Compound	Symmetry	System	Method	Remark	Result	experimental value
orthorhombic CuSe	Pmmn	in the unit cell of CuTe	r2SCAN+D3(BJ)	-	theoretical band gap 0.0 eV	-
W2Mo2S5Se3	P3m1	+1.5% biaxial strain in the (0001) plane	GFN1-xTB (tight binding)	doubtful: it relaxed to a cell whose proportions differ from the given one's by over 8%	energy relative to the unstrained cell 4.822 meV/atom; mean in-plane stress, positive in tension 2.774 GPa	-
rhombohedral BiGaO3	R3c	biaxially strained by -2.25% in the (0001) plane	GGA-PBEsol	-	mean electron mass 0.57 m_e	-
trigonal TaSSe	P-3m1	ordered P-3m1 structure with 10% unlike-atom pairs	SevenNet-0 (machine-learned potential)	doubtful: it includes the strain energy of another functional's geometry	energy relative to the P63mc order 2.014 meV/atom	-
NaCl-type YS	-	-	GGA-PBEsol	-	lattice constant a 5.459 Å; density 4.939 g/cm³; mean distance to the nearest neighbour 2.730 Å	a = 5.492 Å, density 4.95 g/cm³
orthorhombic HfSn2SiO8	Pmmm	-	GGA-PBEsol	-	energy of formation -2.3 eV/atom	-
tetragonal Li2TaNbO6	P4/mmm	-	MACE-MPA-0 (machine-learned potential)	-	lowest optical phonon at the zone centre (negative if imaginary) -250.9 cm⁻¹	-
tetragonal Ba2TiSnO6	P4/mmm	at p = 5 GPa	rigid-ion Morse (force field)	-	volume 13 Å³/atom	-
cubic Ni	Fd-3m	-	GGA-PBE	doubtful	net moment 0.5 μB/atom	Ni (Fm-3m): saturation moment per atom 0.605 μB
trigonal GeTi3O8	P312	-4.5% strain along [0001], no Poisson relaxation	r²SCAN	-	mean electron mass 2.04 m_e	-
rhombohedral GdAgS2	R3m	(0001) in-plane biaxial strain of -3.6%, no out-of-plane cell relaxation	MACE-MPA-0 (machine-learned potential)	-	energy relative to the unstrained cell 27.71 meV/atom; mean in-plane stress, positive in tension -5.008 GPa	-
IrAsI	-	sheet, +3% biaxial strain in its plane	GGA-PBEsol	-	density of states within about 0.2 eV of the Fermi level 0.849 states/eV per atom	-
greenockite (CdS)	-	under uniaxial strain of -1% in the [11-20] direction	GGA-PBEsol	without LO-TO splitting	top optical phonon 297 cm-1	CdS (F-43m): highest zone-centre phonon 246 cm⁻¹ (film, 4.1 nm, 100 K, in situ resonant Raman)
trigonal NbWSe4	P-3m1	biaxially strained by -2.4% in the (0001) plane	rev-vdW-DF2	-	volume 20 Å³/atom	-
PtNi2	P2/m	+1% biaxial strain in the (001) plane	GGA-PBEsol	-	density of states within about 0.2 eV of the Fermi level 1.622 states/eV per atom; spin polarisation near the Fermi level -60.68 %; largest spin moment on one atom 0.748 μB; energy relative to the unstrained cell 3.252 meV/atom; mean in-plane stress, positive in tension 4.385 GPa	-
MgAlB2C2	Pmm2	-	GGA-PBEsol	-	energy of formation 0.3 eV/atom	-
orthorhombic Zn2CdSe3	Cmc21	-	r²SCAN	-	volume 25 Å³/atom	-
hexagonal LuAlO3	P63/mmc	-	HSE06@PBE	-	theoretical smallest direct gap 5.846 eV	-
Ti4GaAlC2	P-6m2	-	GGA-PBE	-	density of states within about 0.2 eV of the Fermi level 0.339 states/eV per atom	-
orthorhombic Si2As2O	Cmc21	-	SevenNet-l3i5 (machine-learned potential)	-	volume 20 Å³/atom	-
trigonal Cu2InAlSe4	P-3m1	-	GGA-PBE	-	density 4.856 g/cm³; mean distance to the nearest neighbour 2.375 Å; lattice constant a 3.956 Å; lattice constant c 14.75 Å; mean distance from the Se site to its first shell of neighbours 2.489 Å	-
cubic Sr2TiPbO6	Fm-3m	-	LAK	-	hole mass (harmonic mean over directions) 1.215 m_e	-
WC-type MoN	P-6m2	-	GGA-PBE	-	lowest optical phonon at the zone centre (negative if imaginary) 473.7 cm⁻¹	-
TiN	-	-	MACE-MPA-0 (machine-learned potential)	-	shear modulus (Hill average) 163.9 GPa; Young's modulus (Hill average) 401.4 GPa; elastic constant C11 542.8 GPa; elastic constant C12 92.25 GPa; elastic constant C44 132.3 GPa; Poisson's ratio (Hill average) 0.224	shear modulus 192 GPa (cubic), Young's modulus 340 GPa, C11 625 GPa (cubic), C12 165 GPa (cubic), C44 163 GPa (cubic), Poisson's ratio 0.25